According to HSE06, HfBi2Sb (space group Cmc21) has an average DOS within approximately ±0.2 eV of the Fermi level of 0.458 states/eV per atom.
According to PBEsol, Sc2VAsO8 (space group Amm2) (+0.75% equibiaxial strain in (001)) has a threshold energy for strong absorption (10 per micrometer) of 3.702 eV, a reflectance R at λ = 589 nm of 14.88 %, a refractive index at a wavelength of 589 nm of 2.256, an imaginary part of the refractive index at 589 nm of 0.000, a refractive index at a wavelength of 193 nm of 2.100 and an imaginary part of the refractive index at 193 nm of 1.211.
According to PBEsol+DMFT, Fe2Pd4SeS3 (space group Cm) has a maximum PM-phase persistent d-shell moment of 0.484 μ_B, a maximum short-time (τ = 0) d-shell moment of 1.854 μ_B and a ratio of the quasiparticle effective mass to the band mass of 1.450.
According to r2SCAN, FeS (space group P63/mmc) has an average DOS within approximately ±0.2 eV of the Fermi level of 0.807 states/eV per atom, an arithmetic mean of the Voigt and Reuss shear moduli of 99.54 GPa, a polycrystalline Young's modulus (Hill) of 249.8 GPa, an elastic stiffness constant C11 of 292.3 GPa, an elastic stiffness constant C12 of 108.2 GPa and an elastic stiffness constant C13 of 96.59 GPa.
According to LDA, Ag6HgGa (space group P4/mmm) has a ΔEf of -0.07 eV atom⁻¹.
At the rVV10 level, C6N6S3 (space group P21) (external pressure of 2 GPa) shows a volume per atom of 14.1 Å^3/atom. In experiments on C6N6S3 (Pbca) at ambient pressure, the volume is 18.88 Å³/atom (diffraction).
At the PET-MAD-S 1.6 (machine-learned potential) level, CaCu2SiSe3Te (space group Ama2) shows a ΔEf of -0.72 eV atom⁻¹.
According to PBEsol, Ba4PtTeI2 (space group P2/m) has a volume per atom of 40.3 Å^3/atom.
At the r2SCAN level, SrCF (space group C2/m) (-4.5% biaxial strain in the (001) plane, other dimensions held) shows a conduction-band effective mass of 0.80 m₀.
At the r2SCAN level, CdBeTiSe4 (space group I-4) shows a volume per atom of 25.5 Å^3/atom.
At the HSE12s level, a sheet of SnMoS4 (under an in-plane biaxial strain of +3.2%) shows a calculated minimum direct band gap of 0.385 eV.
According to PBEsol+DMFT, Ba2IrRhBi2F2 (space group P-4m2) has a maximum PM-phase persistent d-shell moment of 0.074 μ_B, a maximum short-time (τ = 0) d-shell moment of 1.009 μ_B and a ratio of the quasiparticle effective mass to the band mass of 1.038.
At the LDA level, MnP-type VS (-2.4% biaxial strain in (010), no Poisson relaxation) shows a calculated VBM–CBM gap of 0.00 eV.
According to PBEsol, Ni2PSb2Cl (space group P21) has a volume per atom of 17.4 Å^3/atom.
At the PBEsol level, Nb2Pb (space group I4/mmm) shows a Debye temperature from elastic constants of 326.2 K.
At the DD-RSH-CAM level, HgBrI (space group Cmc21) (external pressure of 4 GPa) shows a calculated VBM–CBM gap of 2.34 eV. As measured, HgBrI (alloy, Cmc21) at ambient pressure has a band gap of 2.7 eV (approximate absorption edge from UV-vis diffuse reflectance).